First-principles data

At the LDA level, K2Se3 (space group Cmc21) (ε_biax = -3% in the (010) plane) shows an atomic volume of 26.5 Å³/atom. In experiments on unstrained K2Se3 (Cmc21), the volume is 30.89 Å³/atom (diffraction).

At the PBE+D3(BJ) level, In2Sb2SeTe5 (space group Cm) shows a calculated density of 6.617 g/cm³, an average nearest-neighbor distance of 2.887 Å, a unit cell dimension a of 17.44 Å, a lattice parameter b of 4.320 Å, a unit cell dimension c of 7.934 Å and a conventional unit-cell parameter β of 92.55 °.

According to SevenNet-0 (machine-learned potential), YIn2GaO6 (space group R3) has a heat of formation of -2.12 eV per atom.

At the PBE+D3(BJ) level, δ-GaSe shows an atomic volume of 24.5 Å³/atom. When GaSe (P63mc) is measured, the volume is 24.41 Å³/atom (diffraction).

According to GGA-PBEsol, Bi2RuFeO6 (space group R3) has a unit cell dimension a of 5.618 Å, a unit cell dimension c of 13.29 Å, a calculated density of 9.199 g/cm³, an average nearest-neighbor distance of 2.069 Å, a shortest Fe–X distance (X in the first shell) of 1.973 Å and a longest Fe bond length in the first coordination shell of 2.104 Å.

According to r2SCAN+rVV10, lautite (CuAsS) has a D(E) averaged from about 0.4 eV below to about 0.4 eV above EF of 0.073 states/eV per atom.

According to GGA-PBEsol, IrNiGe2 (space group Pmn21) has a D(E) averaged from about 0.2 eV below to about 0.2 eV above EF of 0.186 states/eV per atom.

At the GGA-PBE level, PtAgCuCo (space group Pmmm) shows a D(E) averaged from about 0.2 eV below to about 0.2 eV above EF of 0.998 states/eV per atom, an average electron speed at the Fermi level of 2.845 10⁵ m/s, a spin polarisation of the electronic states near the Fermi level of -68.69 % and a largest atomic spin magnetic moment of 1.931 μ_B.